PdRb₂Sb₂ (#63) | r2SCAN | volume 36.2 Å³/atom
monoclinic Ti₃Bi₄O₁₂ | r2SCAN | volume 12.9 Å³/atom [experiment: Ti3Bi4O12 (Fmmm): volume 12.97 Å³/atom (diffraction)]